## Ga-doped polar orthorhombic ZrO2 (Pca2₁) with Ga on 6.25% of cation sites and charge-compensating vacancies on 1.56% of O sites, (001) film, equibiaxial strain -3%, one SQS realization, cell contents Zr30Ga2O63
DFT-r2SCAN results
remark: not checked against measurements
lattice constant a: 5.122 Å
lattice constant b: 4.910 Å
lattice constant c: 5.188 Å

## Ga/Nb-substituted SrTiO3 in the perovskite structure (1 Ti-site Ga and 1 Ti-site Nb per 8 f.u.), zero-stress geometry in P1, lowest-energy atomic arrangement found, axes chosen so that apc ≤ bpc ≤ cpc
r2SCAN+rVV10 results
remark: not checked against measurements
lattice constant a: 3.901 Å
lattice constant b: 3.901 Å
lattice constant c: 3.922 Å
volume per formula unit: 59.67 Å³
mean bond angle at the anions that join octahedra: 172.4 degrees

## rock-salt Al0.67Sc0.33N doped with 2.08 at.% Gd (cation basis), cell and ions relaxed to zero stress, single Al31Sc16GdN48 SQS cell
DFT-PBEsol results
remark: not checked against measurements
lattice constant a: 4.237 Å

## rock-salt Al0.75Sc0.25N doped with 8.33 at.% B (cation basis), cell and ions relaxed to zero stress, single Al32Sc12B4N48 SQS cell
DFT (LDA) results
remark: not checked against measurements
lattice constant a: 4.145 Å

## In-doped wurtzite GaN with In on 8.33% of cation sites, (0001) film, equibiaxial strain +1%, one SQS realization, cell contents Ga44In4N48
DFT-r2SCAN results
remark: not checked against measurements
lattice constant a: 3.246 Å
lattice constant c: 5.202 Å

## rutile cell of 16 TiO2 formula units with 2 Ti replaced with Al and 1 O atom removed, (110) film commensurately strained to a RuO2 substrate, minimum-energy configuration among those examined, Cm symmetry, ideal rutile axes ordered a ≤ b
r2SCAN+rVV10 results
remark: not checked against measurements; the rutile cell can't hold a distortion that may lower it; for one orientation of the dopants
lattice constant a: 4.478 Å
lattice constant b: 4.478 Å
lattice constant c: 3.106 Å
volume per formula unit: 31.13 Å³
largest deviation of a cell angle from 90°: 1.4 degrees

## wurtzite AlN with B on 12.5% of the cation sites, stress-free, one quasi-random Al42B6N48 cell
DFT-HSE06 results
remark: not checked against measurements
lattice constant a: 3.039 Å
lattice constant c: 4.870 Å

## polar orthorhombic (Pca21) HfO2 with Ce on 6.25% of the cation sites, (001) film at -2% biaxial strain, one quasi-random Hf30Ce2O64 cell
DFT-r2SCAN results
remark: not checked against measurements
lattice constant a: 5.163 Å
lattice constant b: 4.957 Å
lattice constant c: 5.157 Å

## Gd-doped wurtzite Al0.83Sc0.17N with Gd on 8.33% of cation sites, cell and ions relaxed to zero stress, single Al36Sc8Gd4N48 SQS cell
DFT-r2SCAN results
remark: not checked against measurements
lattice constant a: 3.251 Å
lattice constant c: 5.062 Å

## rutile-type TiO2 with 1 Sr on the Ti sublattice and 2 F on the O sublattice per 16-formula-unit cell, most stable of the configurations tested, unstressed P1 structure, axes as in ideal rutile with a ≤ b
DFT-PBEsol results
remark: not checked against measurements; the rutile cell can't hold a distortion that may lower it
lattice constant a: 4.642 Å
lattice constant b: 4.649 Å
lattice constant c: 2.999 Å
volume per formula unit: 32.36 Å³
largest deviation of a cell angle from 90°: 0.9 degrees

## Li2PtIn (space group F-43m, #216)
DFT-r2SCAN results
lattice constant a: 6.328 Å

## B1-phase AlN with Ca occupying 25% and Ta occupying 12.5% of cation sites, cell and ions relaxed to zero stress, single Al30Ca12Ta6N48 SQS cell
r2SCAN+rVV10 results
remark: not checked against measurements
lattice constant a: 4.405 Å

## ZnO with dual cation substitution by Li (4.17%) and Ga (4.17%) in the layered-hexagonal (h-BN-type) phase, layers held planar, cell and ions relaxed to zero stress, single Zn44Li2Ga2O48 SQS cell
DFT-PBEsol results
remark: not checked against measurements
lattice constant a: 3.405 Å
lattice constant c: 4.470 Å

## rock-salt MgO with 1 Be for Mg in 16 formula units, (001) film at 0% biaxial strain, space group R3m, pseudocubic axes a ≤ b
DFT-PBEsol results
remark: not checked against measurements
lattice constant a: 4.197 Å
lattice constant b: 4.197 Å
lattice constant c: 4.197 Å
volume per formula unit: 18.48 Å³
largest deviation of a cell angle from 90°: 0.2 degrees

## layered hexagonal (held flat) GaN with Mg on 16.7% of the cation sites and Zr on 16.7% of the cation sites, stress-free, one quasi-random Ga32Mg8Zr8N48 cell
r2SCAN+rVV10 results
remark: not checked against measurements
lattice constant a: 3.431 Å
lattice constant c: 4.600 Å

## w-Al0.67Sc0.33N:(Mg,O) with Mg substituting 8.33% of cations and O substituting 8.33% of anions, cell and ions relaxed to zero stress, single Al28Sc16Mg4N44O4 SQS cell
DFT-PBEsol results
remark: not checked against measurements
lattice constant a: 3.301 Å
lattice constant c: 4.915 Å

## hexagonal TaB2
RPBE results
lattice constant a: 3.115 Å
lattice constant c: 3.339 Å
experiment: a = 3.06, c = 3.293 Å (diffraction)

## ZB Al0.67Sc0.33N:Ca (Ca on 12.5% of cation sites, compensating V_N on 4.17% of N sites), cell and ions relaxed to zero stress, single Al26Sc16Ca6N46 SQS cell
r2SCAN+rVV10 results
remark: not checked against measurements
lattice constant a: 4.634 Å

## fcc-Cu0.917Ge0.083 random alloy
DFT-r2SCAN results
lattice constant a: 3.609 Å
mean Cu-Cu bond length: 2.549 Å
mean Cu-Ge bond length: 2.565 Å
mean Ge-Ge bond length: 2.810 Å

## LiRhSn4 (space group I4/mcm, #140)
DFT-r2SCAN results
lattice constant a: 6.636 Å
lattice constant c: 11.413 Å
experiment: a = 6.587, c = 11.364 Å (diffraction)

## B-doped wurtzite AlN with B on 8.33% of cation sites, (0001) film, equibiaxial strain +3%, one SQS realization, cell contents Al44B4N48
DFT-PBEsol results
remark: not checked against measurements
lattice constant a: 3.162 Å
lattice constant c: 4.815 Å

## layered hexagonal (held flat) Al0.75Sc0.25N with Hf on 6.25% of the cation sites and compensating vacancies on 2.08% of the cation sites, stress-free, one quasi-random Al32Sc12Hf3N48 cell
DFT-PBEsol results
remark: not checked against measurements
lattice constant a: 3.430 Å
lattice constant c: 4.287 Å

## SrTiO3 (perovskite, 4 f.u. cell, 1 La in place of Sr, 1 Al in place of Ti), configuration: lowest energy found, film orientation: (001), biaxial strain: +1%, space group: P1, axes: pseudocubic with a ≤ b
DFT-PBEsol results
remark: not checked against measurements; for one orientation of the dopants
lattice constant a: 3.898 Å
lattice constant b: 3.898 Å
lattice constant c: 3.841 Å
volume per formula unit: 58.37 Å³
mean bond angle at the anions that join octahedra: 168.8 degrees
largest deviation of a cell angle from 90°: 0.2 degrees

## La-doped layered hexagonal Al0.75Sc0.25N (8.33% of cation sites, layers held flat), epitaxially strained to the (0001) plane of the wurtzite phase at +1% biaxial strain, single Al32Sc12La4N48 SQS
DFT-r2SCAN results
remark: not checked against measurements
lattice constant a: 3.329 Å
lattice constant c: 4.659 Å

## γ-TiCu (space group P4/nmm)
DFT-PBEsol results
lattice constant a: 3.077 Å
lattice constant c: 5.839 Å
experiment: a = 3.12, c = 5.92 Å (B11)

## rutile TiO2 with 2 Al for Ti and 1 O vacancy in 16 formula units, lowest arrangement found, (001) film at +2% biaxial strain, space group Cm, the ideal rutile cell's axes a ≤ b
DFT (LDA) results
remark: not checked against measurements; the rutile cell can't hold a distortion that may lower it
lattice constant a: 4.627 Å
lattice constant b: 4.627 Å
lattice constant c: 2.878 Å
volume per formula unit: 30.80 Å³
largest deviation of a cell angle from 90°: 1.1 degrees

## Mg2Ru5B4 (space group Pbam), axes c < a < b
DFT-r2SCAN results
lattice constant a: 8.356 Å
lattice constant b: 9.995 Å
lattice constant c: 2.947 Å
experiment: a = 8.376, b = 10, c = 2.954 Å (diffraction, on the paper's own axes)

## rock salt AlN with Ca on 12.5% of the cation sites and Hf on 12.5% of the cation sites, stress-free, one quasi-random Al36Ca6Hf6N48 cell
DFT-PBEsol results
remark: not checked against measurements
lattice constant a: 4.240 Å

## TiO2 (anatase, 8 f.u. cell, 6 Ge in place of Ti), single stress-free SQS cell, C2/m, axes as in undistorted anatase, a ≤ b
DFT (LDA) results
remark: not checked against measurements
lattice constant a: 3.686 Å
lattice constant b: 3.699 Å
lattice constant c: 9.225 Å
volume per formula unit: 31.44 Å³
largest deviation of a cell angle from 90°: 0.1 degrees

## Zr5Ir3 (space group P6_3/mcm, #193)
DFT-r2SCAN results
lattice constant a: 8.037 Å
lattice constant c: 5.526 Å

## AlN with dual cation substitution by Mg (8.33%) and Ti (8.33%) in the layered-hexagonal (h-BN-type) phase, layers held planar, epitaxially strained to the (0001) plane of the wurtzite phase at -3% biaxial strain, single Al40Mg4Ti4N48 SQS
DFT (LDA) results
remark: not checked against measurements
lattice constant a: 3.037 Å
lattice constant c: 4.514 Å

## half-Heusler MgCuBi (space group F-43m, #216)
RPBE results
lattice constant a: 6.510 Å
experiment: a = 6.269 Å (cubic)